Ti3Se5 (C2/c) (+3.6% uniaxial strain along [010], other dimensions held) was studied in PET-OMat-S (machine-learned potential), where its total energy per atom referenced to zero strain equals 9.221 meV/atom and its uniaxial stress σ (positive in tension) equals 3.856 GPa. BaCoSn3 (I4mm) (+3.6% shear strain between [110] and [001]) was studied in PBEsol+DMFT, where its long-time d-shell moment in the paramagnet (maximum over sites) equals 0.209 Bohr magnetons, its max. d-shell μ$_{inst}$ equals 1.383 Bohr magnetons and its mass enhancement m*/m equals 1.296. hexagonal titanium cadmium phosphide Ti$_6$Cd$_2$P (P$\bar{6}$2m) (in the Ti$_6$Ga$_2$P lattice) was studied in r²SCAN, where its average DOS within approximately ±0.2 eV of the Fermi level equals 1.330 states/eV per atom. orthorhombic POCl$_3$ (Pmn2$_1$) was studied in rev-vdW-DF2, where its electron effective mass m* equals 1.21 m0. Within PET-OMat-S (machine-learned potential), TaAu3 (Pmmn) is found to have a bulk elastic modulus of 168 GPa. Within HSE, tetragonal Pt-Ag compound Pt$_3$Ag$_5$ (P4/mmm) (remark: doubtful: it includes the strain energy of another functional's geometry) is found to have an energy difference ΔE with respect to the R$\bar{3}$m phase of 39.24 meV/atom. Within GGA-PBEsol, orthorhombic zirconium titanium iron arsenide Zr$_2$Ti$_4$FeAs$_2$ (Amm2) (in the Hf$_4$Zr$_2$FeAs$_2$ lattice) is found to have an average DOS within approximately ±0.2 eV of the Fermi level of 1.069 states/eV per atom. orthorhombic Sr-Ru-Ga compound SrRu$_2$Ga$_5$ (Immm) was studied in HSE, where its Debye temperature (elastic) equals 274.8 K. rhombohedral lanthanum iridium oxide La$_6$IrO$_{12}$ (R$\bar{3}$) (+3% biaxial strain parallel to (0001), zero out-of-plane strain) was studied in r²SCAN, where its mean distance to the closest neighbouring atom equals 2.233 Å, its shortest La–neighbor distance in the first coordination shell equals 2.378 Å and its longest La–neighbour distance in the first coordination sphere equals 2.884 Å. FeCoNi2 (Imm2) (on the lattice of RuCoNi2) was studied in GGA-PBEsol, where its mean distance to the closest neighbouring atom equals 2.497 Å and its average nearest-neighbor distance at the 12-coordinate Fe site equals 2.517 Å. cubic Nb-Pd-Ga compound Nb$_6$PdGa (Pm$\bar{3}$) was studied in MS-B86bl, where its calculated band gap equals 0.00 eV. Within SevenNet-l3i5 (machine-learned potential), SmIn2O4Cl (P4/mmm) is found to have a mean atomic volume of 16.8 Å³/atom. Within HSE, Ba2CuAgSb2 (P-6m2) (+2% uniaxial strain along [11-20]) is found to have a mean atomic volume of 31.1 Å³/atom. Within r2SCANh, Rb2NbSeCl5 (I4mm) is found to have a calculated smallest direct gap of 2.626 eV and a median optical transition energy of 7.942 eV. Within DFT-LDA, C26H12Br4GaS14 (P21/m) (+1.6% biaxial strain in the (001) plane) is found to have an average DOS within approximately ±0.4 eV of the Fermi level of 0.061 states/eV per atom. tetragonal lead mercury sulfide Pb$_4$HgS$_5$ (I4) was studied in r²SCAN, where its hole effective mass m$_h$* harmonically averaged over directions equals 0.335 m0. MnNi5Ga6 (Immm) (+2% biaxial strain in the (001) plane) was studied in r²SCAN (remark: not the ground state; doubtful: it relaxed to a cell whose proportions differ from the given one's by over 8%), where its magnetic moment per atom equals 0.30 μB/atom. Within MS-PBEl, orthorhombic barium calcium selenide BaCa$_3$Se$_4$ (Cmmm) is found to have a mean atomic volume of 29.7 Å³/atom. tetragonal lead aluminum sulfide PbAl$_2$S$_4$ (I422) was studied in rSCAN (remark: doubtful: it includes the strain energy of another functional's geometry), where its formation energy per atom equals -1.13 eV atom⁻¹. Within GGA-PBEsol, SrTiN2O8 (C2/c) (-2.4% biaxial strain in the (100) plane) is found to have a hole effective mass m$_h$* harmonically averaged over directions of 1.464 m0, a total energy per atom referenced to zero strain of 7.894 meV/atom and a mean biaxial stress (tension positive) of -4.246 GPa. cubic Mo-Mn-Fe-Ga compound MoMnFeGa (F$\bar{4}$3m) was studied in PET-OMat-S (machine-learned potential), where its polycrystalline shear modulus in the Voigt-Reuss-Hill approximation equals 94.51 GPa, its VRH Young's modulus equals 249.5 GPa, its elastic stiffness c11 equals 344.0 GPa, its elastic stiffness c12 equals 174.6 GPa, its elastic stiffness c44 equals 101.7 GPa and its Voigt-Reuss-Hill Poisson ratio ν$_{VRH}$ equals 0.320. Within AM05, BaPbAu2As2 (P-3m1) (+1.6% biaxial strain in the (11-20) plane) is found to have an average DOS within approximately ±0.2 eV of the Fermi level of 0.183 states/eV per atom. Within r²SCAN, BaNb5O8 (P4/m) (+1.5% biaxial strain in the (001) plane) is found to have an ε$_⊥$ (normal to the (001) plane) of -0.423 %. Measurements on TiCo2 (Fd-3m) find a volume of 12.55 Å³/atom (diffraction). cubic Laves phase TiCo$_2$ was studied in r²SCAN, where its mean atomic volume equals 11.9 Å³/atom.